{"compound": "fcc Ru", "lab value": "Ru (P63/mmc): bulk modulus = 320 GPa", "method": "DFT (PBEsol)", "incompressibility [GPa]": 344}
{"compound": "Ge2SiC", "space_group": "#8", "system": "Ga at the Ge position (Ga_Ge) (next to 3 C and 1 Ge), doped with 12.5% gallium", "method": "revPBE+D3(BJ)", "DOS near EF (about ±0.4 eV) [states/eV per atom]": 0.136}
{"compound": "InGaSSe", "space_group": "#156", "system": "two-dimensional structure, number of layers: 3", "method": "HSE06@PBE", "remark": "doubtful", "EA [eV]": 4.24}
{"compound": "NiSi", "system": "(001) film, about 11 Å thick, with Pt for the outermost Ni", "method": "optB86b-vdW", "DOS near EF (about ±0.2 eV) [states/eV per atom]": 0.326}
{"compound": "Pt2Mo-type VNi2", "space_group": "#71", "system": "(100) surface, slab thickness = 3.8 Å", "method": "PET-OMAD-S (machine-learned potential)", "E_surf [J/m²]": 2.86}
{"compound": "In2TeSe", "space_group": "#160", "method": "r2SCAN+D3(BJ)", "atomic volume [Å³ per atom]": 32.6}
{"compound": "wurtzite CdO", "space_group": "#186", "lab value": "CdO (Fm-3m): volume = 12.94 Å³/atom (diffraction)", "method": "CHGNet 0.3.0 (machine-learned potential)", "atomic volume [Å³ per atom]": 17.1}
{"compound": "AgTaS3", "space_group": "#63", "system": "Zr at the Ta position (Zr_Ta), substitution level 1/6", "method": "DFT (PBE)", "remark": "doubtful", "DOS near EF (about ±0.4 eV) [states/eV per atom]": 0.147}
{"compound": "Ga3Al2As3Sb2", "space_group": "#119", "system": "(100) surface, slab thickness = 6.3 Å", "method": "DFT-LDA", "work function φ [eV]": 4.94}
{"compound": "PbSn3O8", "space_group": "#65", "system": "neutral Sn vacancy (V_Sn) (site 2 of 2), 24-atom supercell", "method": "r2SCAN meta-GGA", "total spin moment ms of the cell [μ_B]": 4, "maximum atom-resolved spin moment [μ_B]": 0.589}
{"compound": "SiGe3N4O2", "space_group": "P1", "method": "DFT-LDA", "remark": "doubtful", "mh* (harmonic average over directions) [mₑ]": 2.342}
{"compound": "W4S3Se4Te", "space_group": "#8", "method": "HSE06 hybrid DFT", "calculated VBM–CBM gap [eV]": 1.35}
{"compound": "AgF2", "space_group": "#14", "system": "two-dimensional structure, number of layers: 2", "method": "PBE+D3(BJ)", "average nearest-neighbor distance ⟨dNN⟩ [Å]": 2.092, "thickness t measured between outermost atomic centres [Å]": 5.185, "average interlayer spacing [Å]": 3.458}
{"compound": "CrF3", "space_group": "R-3c", "system": "Co substituting for Cr, 1 in 8", "method": "DFT (PBEsol)", "remark": "doubtful", "calculated max. energy gap near EF [eV]": 0.329}
{"compound": "YLuTa2O8", "space_group": "P2", "system": "Ti substituting for Ta (site 2 of 2), 1 in 4", "method": "TPSS", "total spin moment ms of the cell [μ_B]": 1, "maximum atom-resolved spin moment [μ_B]": 0.118}
{"compound": "ZrTiO4", "space_group": "I-4m2", "system": "neutral Ti-on-Zr antisite, 30-atom cell, from the pure elements", "method": "DFT-LDA", "remark": "doubtful: it includes the strain energy of another functional's geometry", "formation enthalpy [eV]": 1.74}